Simulation summary

We ran PBEsol on a Ti dopant on a Sc site (site 3 of 3) in N6 Sc5 Y1 in #164 (sublattice concentration 1/15) and found that its unit-cell edge length a is 3.195 Å, its c-axis lattice parameter is 15.67 Å, its mean dopant-site bond length (CN = 6) is 2.158 Å and its relative change in volume per atom is -1.267 %.
We ran HSEsol on Cd5 Se1 Te5 Zn1 in #156 and found that its calculated largest energy gap near the Fermi level is 1.183 eV and its calculated highest occupied to lowest unoccupied eigenvalue gap is 1.183 eV.
When Ge5 Si1 in #186 is calculated with HSE06, the calculated largest energy gap near the Fermi level is 0.429 eV and the calculated highest occupied to lowest unoccupied eigenvalue gap is 0.429 eV.
When the (100) surface of rutile GeO2 in P42/mnm (4.5 Å film) is calculated with SevenNet-0 (machine-learned potential), the surface formation energy is 0.73 J/m^2.
We ran LDA on a Nb1 W1(010) slab in #65 (t_film = 11.2 Å) and found that its average nearest-neighbor distance is 2.720 Å, its separation of the film's two opposite outermost atomic planes is 9.044 Å and its shortest nearest-neighbor distance is 2.655 Å.
We ran SevenNet-l3i5 (machine-learned potential) on a Hf1 N3 Zr2(010) slab in #71 (t_film = 9.1 Å) and found that its surface formation energy is 1.22 J/m^2.
When a Nb2AlC MAX phase(11-20) slab (t_film = 7.8 Å) is calculated with PBEsol, the vacuum work function is 3.27 eV.
When sodium metagermanate (Na2GeO3) in #36 is calculated with PBEsol, the enthalpy of formation is -1.85 eV/atom.
When a neutral Ga vacancy in ScGaN2 in R-3m (28-atom cell) is calculated with PBEsol, the calculated largest energy gap near the Fermi level is 1.639 eV and the calculated highest occupied to lowest unoccupied eigenvalue gap is 0.000 eV.
We ran r2SCAN on RbWO3 in Pm-3m and found that its unit-cell edge length a is 3.968 Å, its ρ_calc is 8.434 g/cm^3, its average nearest-neighbor distance is 2.148 Å and its mean bond length at the Rb site for 12-fold coordination is 2.806 Å.
When a freestanding sheet of β-divanadium pentoxide in #11 (1-layer-thick film) is calculated with PBE+D3(BJ), the ionization energy is 8.85 eV.
We ran PBEsol on a substitutional La atom in strontium (Sr) in #225 (La doping level: 12.5%) and found that its largest single-site spin moment (m_max) is 0.211 Bohr magnetons.
We ran PBE+D3 on a Te dopant on a Br site (next to 3 Pb) in Br2 I4 Pb2 Sn1 in #156 (sublattice concentration 1/8) and found that its calculated largest energy gap near the Fermi level is 1.547 eV and its calculated highest occupied to lowest unoccupied eigenvalue gap is 0.079 eV.
When a neutral Cl-on-Br antisite defect in Br1 Cl1 K2 in #123 (32-atom supercell, referenced to the pure elements) is calculated with r2SCAN (remark: doubtful: it includes the strain energy of another functional's geometry), the formation energy E_f is -0.36 eV.
When a Hg2 Se1 Te1(110) slab in #26 (t_film = 11.6 Å) is calculated with PBE+D3(BJ), the surface formation energy is 0.24 J/m^2.
We ran LDA on a B2 IrAl(110) slab in #221 (t_film = 10.5 Å) and found that its average nearest-neighbor distance is 2.530 Å, its separation of the film's two opposite outermost atomic planes is 8.669 Å and its shortest nearest-neighbor distance is 2.481 Å.
When a neutral Ru interstitial in La1 P12 Ru4 in #204 (supercell size: 34 atoms) is calculated with r2SCAN, the near-Fermi-level density of states (DOS, window half-width ≈ 0.4 eV) is 0.165 states/eV per atom.
We ran PET-OMat-S+D3(BJ) (machine-learned potential) on an Ag1 I1 O4(110) slab in #121 (t_film = 14.7 Å) and found that its surface formation energy is 0.28 J/m^2.
When a Pb dopant on a Ga site in strontium lanthanum gallate (SrLaGaO4) in #107 (sublattice concentration 1/5) is calculated with PBEsol, the calculated largest energy gap near the Fermi level is 1.644 eV and the calculated highest occupied to lowest unoccupied eigenvalue gap is 0.057 eV.
When indium monoiodide (InI) in #63 is calculated with PBE0@PBE, the calculated direct band gap is 2.009 eV.
We ran HSE06 on an alpha-cristobalite silicon(IV) oxide(001) slab in #92 (t_film = 8.9 Å) and found that its calculated direct band gap is 5.258 eV. Experimentally, bulk SiO2 (P42/mnm) has an optical gap of 8.75 eV (single crystal, 290 K, optical absorption threshold).
When a pyrite-type palladium diantimonide(001) slab (t_film = 9.7 Å) is calculated with rev-vdW-DF2, the near-Fermi-level density of states (DOS, window half-width ≈ 0.2 eV) is 0.429 states/eV per atom.
We ran HSE06 on Ag3 As1 Ca3 P2 in #189 (remark: doubtful: it includes the strain energy of another functional's geometry) and found that its energy of mixing ΔE_mix (reference states: CaAgP and CaAgAs, both in space group P-62m) is -0.232 meV per atom.
When a freestanding sheet of In2 Se5 is calculated with HSE06@PBE, the electron affinity is 3.94 eV.
When a neutral Al vacancy (site 4 of 7) in Al13Os4 in P-1 (34-atom cell) is calculated with r2SCAN, the near-Fermi-level density of states (DOS, window half-width ≈ 0.4 eV) is 0.292 states/eV per atom.
We ran HSE06@PBE on a Ge1 Si4 Sn1(010) slab in #44 (6.0 Å film with H-terminated surfaces) and found that its ionization energy is 4.93 eV.
We ran PBEsol on Au1 Co1 Hf2 Sn2 in #160 and found that its cell volume per atom is 19.9 A^3/atom.
When an O1 S2 Ti2(11-20) slab in #187 (t_film = 5.0 Å) is calculated with PBEsol, the near-Fermi-level density of states (DOS, window half-width ≈ 0.2 eV) is 0.378 states/eV per atom.
We ran r2SCAN on HfWN2 in P-6m2 and found that its unit-cell edge length a is 2.945 Å, its c-axis lattice parameter is 5.763 Å, its ρ_calc is 14.97 g/cm^3, its average nearest-neighbor distance is 2.186 Å and its mean bond length at the W site for 6-fold coordination is 2.141 Å.
When an Al3 In1 P4(11-20) slab in #156 (t_film = 9.9 Å) is calculated with PBE, the calculated direct band gap is 1.749 eV.
We ran WC on a (100) slab of Ge4 Mn1 Nb1 (~8 Å thick ({001} of the parent tetragonal lattice)) and found that its calculated electronic band gap is 0.00 eV.
When Ag in Fm-3m is calculated with PBE, the cell volume per atom is 17.8 A^3/atom. As measured, it has a volume of 17.05 Å³/atom (293 K, diffraction).